Calculated properties

At the DFT (LDA) level, fcc iridium [No. 225] (+1.6% biaxial strain parallel to (111)) shows a density of states within about 0.2 eV of the Fermi level of 0.979 states/eV per atom, a mean Fermi velocity of 7.476 10⁵ m/s, a Drude plasma energy (mean over directions) of 10.42 eV, a Drude plasma energy (in the basal plane) of 10.43 eV, a Drude plasma energy (along c) of 10.39 eV and a resistivity times mean free path, ρλ (mean over directions) of 3.748 10⁻¹⁶ Ω m². In experiments on Ir (Fm-3m), the product of resistivity and mean free path is 3.8 10⁻¹⁶ Ω m² (film, 295 K, by Fuchs' model, Fuchs-Sondheimer fit of resistivity against thickness).